DFT results

Calculations on AlIn₂GaO₆ in R3 with SevenNet-l3i5 (machine-learned potential) yield an elastic constant C44 of 70.08 GPa, a highest Gamma-point phonon wavenumber of the calculated cell of 637.8 cm-1, an alloy formation enthalpy from the R3 parent compounds In₃GaO₆ and Al₃GaO₆ of 49.20 meV/atom, a Poisson's ratio (Hill) of 0.315, a longitudinal acoustic velocity (polycrystalline average) of 6.752 km/s and a shear sound speed (polycrystalline) of 3.510 km/s.
Calculations on TiWCr₂C₂ in P4mm with MACE-MPA-0 (machine-learned potential) yield an elastic constant C44 of 121.9 GPa, a Poisson's ratio (Hill) of 0.282, a longitudinal acoustic velocity (polycrystalline average) of 7.175 km/s, a shear sound speed (polycrystalline) of 3.953 km/s and a θD from elastic constants of 592.7 K.
Calculations on Sn₂Si₂Ge₃C in R3m with PET-OMAD-S (machine-learned potential) yield an elastic constant C44 of 31.48 GPa and a highest Gamma-point phonon wavenumber of the calculated cell of 712.7 cm-1.
With PET-OMAD-S+D3(BJ) (machine-learned potential), we obtain for Al5P4As in R3m an elastic constant C44 of 35.64 GPa, a Poisson's ratio (Hill) of 0.291, a Vickers hardness (empirical model) of 6.179 GPa, a longitudinal acoustic velocity (polycrystalline average) of 7.145 km/s, a shear sound speed (polycrystalline) of 3.881 km/s and a θD from elastic constants of 471.8 K.
Calculations on BiGaO₃ in R32 with SevenNet-0 (machine-learned potential) yield an elastic constant C44 of 34.56 GPa and a highest Gamma-point phonon wavenumber of the calculated cell of 562.1 cm-1.
Calculations on CaHfO2F2 in R3m with SevenNet-l3i5 (machine-learned potential) yield an elastic constant C44 of 76.01 GPa, a Poisson's ratio (Hill) of 0.305, a longitudinal acoustic velocity (polycrystalline average) of 5.571 km/s, a shear sound speed (polycrystalline) of 2.952 km/s and a θD from elastic constants of 423.0 K.
With PET-OMat-S (machine-learned potential), we obtain for Sc2InAl2N5 in R-3m an elastic constant C44 of 107.4 GPa and a Poisson's ratio (Hill) of 0.249.
Calculations on InAlO₃ in R32 with PBEsol yield an elastic constant C44 of 82.99 GPa, a Poisson's ratio (Hill) of 0.305, a longitudinal acoustic velocity (polycrystalline average) of 7.346 km/s, a shear sound speed (polycrystalline) of 3.891 km/s and a θD from elastic constants of 589.6 K.
With PET-OMat-S (machine-learned potential), we obtain for Ti₃NbN₄ in R-3m an elastic constant C44 of 172.5 GPa.
With PBE+D3(BJ), we obtain for BiSbSeTe₂ in R3m an elastic constant C44 of 31.61 GPa and a Poisson's ratio (Hill) of 0.240.
Calculations on Na₃PSe₄ in P-42₁c with PET-OMAD-S (machine-learned potential) yield an elastic constant C44 of 8.87 GPa and a highest Gamma-point phonon wavenumber of the calculated cell of 427.2 cm-1.
Calculations on Sn₂Si₃C₂Ge₃ in R3m with SevenNet-l3i5 (machine-learned potential) (remark: doubtful: it relaxed to a cell whose proportions differ from the given one's by over 8%) yield an elastic constant C44 of 22.47 GPa, a Poisson's ratio (Hill) of 0.382, a Vickers hardness (empirical model) of 3.236 GPa, a longitudinal acoustic velocity (polycrystalline average) of 4.750 km/s, a shear sound speed (polycrystalline) of 2.074 km/s and a θD from elastic constants of 262.3 K.
With PET-OMAD-S (machine-learned potential), we obtain for HfTi2N3 in P-3m1 an elastic constant C44 of 192.2 GPa, a Poisson's ratio (Hill) of 0.247, a longitudinal acoustic velocity (polycrystalline average) of 7.262 km/s, a shear sound speed (polycrystalline) of 4.207 km/s and a θD from elastic constants of 644.7 K.
With MACE-MPA-0 (machine-learned potential), we obtain for Ga₄AlP₅ in R3m an elastic constant C44 of 36.95 GPa.
With MACE-MPA-0 (machine-learned potential), we obtain for Sr₃Ti₂RuO₉ in P-3m1 an elastic constant C44 of 82.38 GPa, a Poisson's ratio (Hill) of 0.289, a longitudinal acoustic velocity (polycrystalline average) of 7.135 km/s, a shear sound speed (polycrystalline) of 3.887 km/s and a θD from elastic constants of 557.7 K.
With PET-OMat-S (machine-learned potential), we obtain for ThRu2Ge2 in I4/mmm an elastic constant C44 of 67.79 GPa, a Poisson's ratio (Hill) of 0.304, a longitudinal acoustic velocity (polycrystalline average) of 4.880 km/s, a shear sound speed (polycrystalline) of 2.589 km/s and a θD from elastic constants of 325.6 K.
Calculations on InAl₂GaO₆ in R3 with PBE yield an elastic constant C44 of 88.20 GPa, a highest Gamma-point phonon wavenumber of the calculated cell of 670.5 cm-1, an alloy formation enthalpy from the R3 parent compounds InAl₃O₆ and InGa₃O₆ of 0.633 meV/atom, a Poisson's ratio (Hill) of 0.276, a longitudinal acoustic velocity (polycrystalline average) of 7.660 km/s and a shear sound speed (polycrystalline) of 4.262 km/s.
With PBEsol, we obtain for Cs2LiGaH6 in P-3m1 an elastic constant C44 of 11.02 GPa, a highest Gamma-point phonon wavenumber of the calculated cell of 1402 cm-1, a Poisson's ratio (Hill) of 0.211, a longitudinal acoustic velocity (polycrystalline average) of 3.260 km/s, a shear sound speed (polycrystalline) of 1.972 km/s and a θD from elastic constants of 261.3 K.
Calculations on In₄AlP₄Sb in I-4 with MACE-MPA-0 (machine-learned potential) yield an elastic constant C44 of 39.57 GPa.
Calculations on Bi₃TeSe₂ in P3m1 with MACE-MPA-0+D3(BJ) (machine-learned potential) yield an elastic constant C44 of 23.84 GPa and a Poisson's ratio (Hill) of 0.310.
Calculations on Na₂TiMoO₆ in R3 with PET-MAD-S 1.6+D3(BJ) (machine-learned potential) yield an elastic constant C44 of 20.45 GPa and a highest Gamma-point phonon wavenumber of the calculated cell of 895.8 cm-1.
Calculations on LiAgS in I4/mmm with SevenNet-0 (machine-learned potential) yield an elastic constant C44 of 2.52 GPa, a highest Gamma-point phonon wavenumber of the calculated cell of 380.4 cm-1 and a Poisson's ratio (Hill) of 0.391.
With PW91, we obtain for ferroelectric LiNbO₃ an elastic constant C44 of 31.33 GPa, a Poisson's ratio (Hill) of 0.319, a longitudinal acoustic velocity (polycrystalline average) of 5.927 km/s, a shear sound speed (polycrystalline) of 3.056 km/s and a θD from elastic constants of 458.9 K. When LiNbO3 (R3c) is measured, the C44 is 59.5 GPa (trigonal ferroelectric, point group 3m, single crystal, 298 K, impedance spectroscopy resonance), the Poisson's ratio is 0.25, the longitudinal speed of sound is 6.6 km/s (single crystal), the transverse speed of sound is 3.57 km/s and the Debye temperature is 572.2 K (298 K, from elastic constants, Hill average from single-crystal elastic constants, ultrasonic pulse).
With Stillinger-Weber (force field), we obtain for Zn₃HgS₂Te₂ in P3m1 an elastic constant C44 of 24.48 GPa and a highest Gamma-point phonon wavenumber of the calculated cell of 409.8 cm-1.